Simulation summary

When Ca2N2Br (space group C2/c) (in the unit cell of Ca2N2I) is calculated with DFT-HSE06, the calculated band gap E_g is 0.00 eV. When the zirconium mercury antimonide ZrHg2Sb (space group I-4m2) is calculated with MS-PBEl, the ΔE_f is -0.25 eV per atom. When AuSbAs (space group P2_13) is calculated with DFT-r2SCAN, the lattice parameter along the a axis is 6.492 Å, the mass density is 9.557 g/cm^3, the mean nearest-neighbour (NN) spacing is 2.652 Å, the min. Au–1NN distance is 2.646 Å and the distance from gold to the furthest atom in its first coordination sphere is 2.767 Å. When C4H16Cl4FeN2 (space group P2_1/c) (P = 2 GPa) is calculated with r2SCAN+rVV10, the magnetic moment is 0.15 μ_B/atom. We ran DFT-PBEsol on quaternary Heusler CrFeCoGe (space group F-43m) and found that its magnetic moment is 0.75 μ_B/atom. Experiment gives it a saturation moment per atom of 0.75 μB (polycrystal, 5 K, M(H) in a PPMS). When the Ti-W-Mn compound Ti5WMn4 (space group P4/mmm) is calculated with DFT-PBEsol, the density of states within about 0.2 eV of the Fermi energy is 1.164 states/eV per atom, the G_VRH is 54.98 GPa, the modulus of elasticity (Hill average) is 151.2 GPa, the elastic stiffness constant C11 is 317.5 GPa, the elastic stiffness constant C12 is 144.8 GPa and the elastic stiffness constant C13 is 147.4 GPa. We ran DFT-r2SCAN on the Ti-Fe-Ni-Al compound TiFeNiAl (space group F-43m) (remark: doubtful) and found that its Poisson's ratio (Voigt–Reuss–Hill average) is 0.254, its v_L (polycrystal) is 6.950 km/s, its polycrystalline transverse sound velocity is 3.989 km/s and its Debye temperature Θ_D from the average sound velocity is 569.3 K. When the Eu-Zn compound EuZn (space group Pnma) is calculated with DFT-r2SCAN (remark: doubtful: it relaxed to a cell whose proportions differ from the given one's by over 8%), the magnetic moment is 3.80 μ_B/atom. We ran PET-OMat-S (machine-learned potential) on the Nb-Rh-Ni compound NbRhNi2 (space group P4/mmm) and found that its lowest zone-centre optic mode frequency (negative when imaginary) is 146.3 cm-1. We ran DFT-HSE06 on the Ba-Ir compound BaIr (space group Cmcm) (remark: doubtful: it includes the strain energy of another functional's geometry) and found that its structural energy difference relative to the R-3m form is -11.41 meV per atom. When AsOF (space group Cc) (+2% equibiaxial strain in (100)) is calculated with rVV10, the volume is 17.0 Å³ per atom. We ran DFT-r2SCAN on the lithium cobalt nitride LiCoN (space group Pmn2_1) (+4.5% equibiaxial strain in (010)) and found that its density of states within about 0.2 eV of the Fermi energy is 0.576 states/eV per atom, its elastic strain energy is 22.56 meV per atom and its average in-plane stress (tensile positive) is 8.092 GPa. When U2PN2 (space group P-3m1) is calculated with HSE12, the magnetic moment is 0.60 μ_B/atom. When the magnesium tin phosphide MgSn2P2 (space group R-3m) is calculated with LDA (VWN), the density of states within about 0.2 eV of the Fermi energy is 0.273 states/eV per atom. We ran r2SCAN+SOC on La6GeTe3S2 (space group C2/m) ([010] axis strained uniaxially by +2.4%) and found that its density of states within about 0.4 eV of the Fermi energy is 0.471 states/eV per atom. When SnGe2Si5 (space group Pmm2) is calculated with DFT-HSE06, the calculated minimum direct band gap is 0.959 eV.